| compound | symmetry | case | theory | remark | result | lab value |
|---|---|---|---|---|---|---|
| Ra2P2S6 | P21/c | (010) surface | DFT (r2SCAN) | - | γ_surf 0.29 J/m² | - |
| Li2MgZnAs2 | I-42d, #122 | - | DFT (r2SCAN) | - | average volume per atom 18.4 Å^3/atom | - |
| Rh2BiSb | P21/m, #11 | - | r²SCAN+rVV10 | - | calculated energy gap 0.00 eV | - |
| Sr6MgFe2WO14 | P4 | - | r²SCAN+U | - | G-modulus 75 GPa; Young's modulus 188 GPa | - |
| NbReO6 | P21/m, #11 | - | DFT (r2SCAN) | - | clamped-ion permittivity ε_∞ computed with the r2SCAN functional 5.82 | - |
| InAl4N5 | Cmc21 | - | hybrid DFT (HSE06) | - | net magnetization 0.00 μB per atom | - |
| BiB3O6 | Pca21 | - | hybrid DFT (HSE06) | - | calculated energy gap 5.39 eV | BiB3O6 (C2): band gap 4.55 eV (single crystal) |
| Hf3W2(PO4)6 | R3, #146 | - | r²SCAN+U | - | net magnetization 0.00 μB per atom | - |
| Ga4Sb3As | I-42m, #121 | - | hybrid DFT (HSE06) | - | calculated lowest direct bandgap 0.88 eV; calculated band-gap energy (incl. SOC) 0.66 eV | GaAs0.25Sb0.75 (alloy, F-43m): band gap 0.68 eV (polycrystal, 300 K, optical) |
| Be2Ge2As3P | C2 | - | DFT (r2SCAN) | - | mass density 4.54 g/cm^3; formation energy ΔE_cp relative to the most competing phases 3 meV per atom; cohesive energy per atom 3.68 eV per atom | - |
| SnSeS | F-43m, #216 | - | hybrid DFT (HSE06) | - | calculated energy gap 1.33 eV | SnSeS (alloy, P-3m1): band gap 1.59 eV (nanostructure, diffuse reflectance) |
| Ti7N8 | Fm-3m | - | DFT (r2SCAN) | - | net magnetization 0.00 μB per atom | - |
| monoclinic Y2O3 | C2/m | - | hybrid DFT (HSE06) | - | calculated lowest direct bandgap 5.82 eV; calculated band-gap energy (incl. SOC) 5.60 eV | Y2O3 (Ia-3): optical gap 5.61 eV (polycrystal, Tauc analysis of the UV absorption edge), band gap 5.6 eV (approximate value) |
| AgInZrF8 | P-1, #2 | - | hybrid DFT (HSE06) | - | calculated energy gap 4.42 eV | - |
| Ba2WRe2O12 | P21 | - | DFT (r2SCAN) | - | net magnetization 0.00 μB per atom | - |
| chalcopyrite copper gallium telluride | - | - | r²SCAN+rVV10 | - | G-modulus 28 GPa; Young's modulus 73 GPa | Young's modulus 60.4 GPa (chalcopyrite, ultrasound) |
| In5As3Te2 | P3m1, #156 | - | r²SCAN+rVV10 | - | average volume per atom 30.8 Å^3/atom | - |
| CuPdO2 | Pmmm | (101) surface | PET-MAD, on structures that it relaxed and DFT didn't | on (101), next to Cu and O | activation energy for dissociative chemisorption of H2(g) (ML potential energies and geometries) 0.73 eV; H2 dissociation TS energy from a machine-learning potential on structures it optimized 0.73 eV; H2 dissociation final-state energy E_FS (adjacent fragments, ML potential energies and geometries) -0.08 eV | - |
| CuHg32Be6SbSe40 | P2, #3 | spin-unpolarized | r²SCAN+rVV10 | - | formation energy from the elements -0.31 eV per atom | - |
| wurtzite beryllium selenide | - | As atom occupying a Se lattice site | the study of a defect (r²SCAN+rVV10, along one configuration coordinate) | - | room-temperature spectral width of the acceptor emission 0.39 eV; defect electron-phonon coupling strength (Huang-Rhys S) 6.5 | - |
| BaMgSi | P4/nmm, #129 | - | DFT (r2SCAN) | - | mass density 3.70 g/cm^3; formation energy ΔE_cp relative to the most competing phases -98 meV per atom; cohesive energy per atom 3.28 eV per atom; DOS(E_F) 0.08 per eV per atom | density 3.81 g/cm³ (anti-PbFCl type, directly measured density) |
| MoO2Cl2 | Cmc21 | - | r²SCAN+rVV10 | - | net magnetization 0.00 μB per atom | - |
| HfTiN2 | P63/mmc, #194 | (10-12) slab | DFT (r2SCAN) | - | E_vac − E_F 3.62 eV | - |
| Hf7Nb42Ge23 | Pm, #6 | - | DFT (r2SCAN) | - | formation energy from the elements -0.52 eV per atom | - |
| Ge15Se2 | P-3m1, #164 | - | r²SCAN+rVV10 | - | average volume per atom 23.1 Å^3/atom | - |
| AgBeGaTe3 | Cm, #8 | H at an interstitial site | r²SCAN+rVV10, against HSE06's band edges | - | E_C − E_D 0.81 eV; acceptor energy level E_A measured from the top of the valence band 0.42 eV; distance of the deepest charge transition level from the closer band edge 0.42 eV; defect formation energy of interstitial hydrogen in the +1 charge state for E_F at the top of the valence band 1.41 eV | - |
| PbBiMn2AlO8 | Cm, #8 | - | r²SCAN+U+rVV10 | - | calculated lowest direct bandgap 1.31 eV | - |
| RbLi5Nb6O12 | P-3, #147 | - | hybrid DFT (HSE06) | - | calculated energy gap 1.44 eV | - |
| Sc4O5 | I4/m, #87 | (101) slab | DFT (r2SCAN) | - | γ_surf 1.50 J/m² | - |
| Cu3Ti2Nb2O12 | Pn-3 | (100) surface | r²SCAN+U | may be polar | γ_surf 1.24 J/m² | - |
| In2PbP2 | P63/mmc | (20-21) surface | r²SCAN+rVV10 | - | γ_surf 0.74 J/m² | - |
| Ta2W2As | P4mm, #99 | - | DFT (r2SCAN) | - | formation energy from the elements -0.24 eV per atom | - |